Computed values

According to DFT (r2SCAN), tetragonal Sr2Zn2In4SnPb in #99 (superlattice with 1/1 periodicity) has a crystallographic density D_x of 6.697 g/cc and an average nearest-neighbour interatomic distance of 2.886 angstrom.

At the SG4 level, tetragonal Ti4Co in #87 shows a density of electronic states g(E) within roughly 0.4 eV on either side of the Fermi level of 1.312 states/eV per atom.

According to mBEEF, WFePt2 in P4/mmm has an atomic volume of 14.1 A^3/atom.

At the DFT (r2SCAN) level, monoclinic Y2Co3RuSi2Ge2 in #6 (superlattice with 2/2 periodicity) (remark: doubtful) shows a net magnetization of 0.10 μB/atom.

At the AM05 level, trigonal YHf2C3 in #164 shows a density of electronic states g(E) within roughly 0.4 eV on either side of the Fermi level of 0.322 states/eV per atom.

According to DFT (r2SCAN), rhombohedral Hf3Nb3Sn2 in #155 (superlattice with 1/1 periodicity) has an atomic volume of 20.1 A^3/atom.

At the hybrid DFT (HSE06) level, orthorhombic ScAu in #51 shows a ΔH_f of -0.86 eV atom⁻¹. In the lab, ScAu (Pm-3m) shows a formation enthalpy of -152 kJ/mol, or -0.789 eV/atom.

According to DFT (r2SCAN), tetragonal WMoRh2 in #123 has an atomic volume of 14.6 A^3/atom.